DFT results

formula; symmetry; functional; result; measured
iron orthovanadate; Pc; r2SCAN+U; bulk modulus B 121 GPa; FeVO4 (P2/c): bulk modulus 174 GPa (high-pressure powder XRD)
YVO4; I41/amd; r2SCAN+rVV10; atomic volume 13.2 Å^3/atom; volume 13.28 Å³/atom (diffraction)
Ni2P2O7; C2/c; r2SCAN+U; "largest atomic magnetic moment 1.71 Bohr magnetons; saturation magnetic polarisation Js 0.00 T; energy of the lowest non-ferromagnetic order relative to the ferromagnetic state -2 meV per magnetic atom"; -
ZrMoO5; P4/n; r2SCAN+rVV10; ΔEf -2.74 eV/atom; -
RuYO6Cl; Pc; r2SCAN+rVV10; "theoretical density 3.94 g/cm^3; E_coh 4.77 eV/atom"; -
Cu3Y2O6; P6/mmm; r2SCAN+U; "largest atomic magnetic moment 0.43 Bohr magnetons; saturation magnetic polarisation Js 0.00 T"; -
plumbous fluoride; P63/mmc; r2SCAN; ΔEf -2.45 eV/atom; PbF2 (phase not stated): formation enthalpy -664 kJ/mol (298 K)
IrSc2O5; C2/c; r2SCAN; ΔEf -2.64 eV/atom; -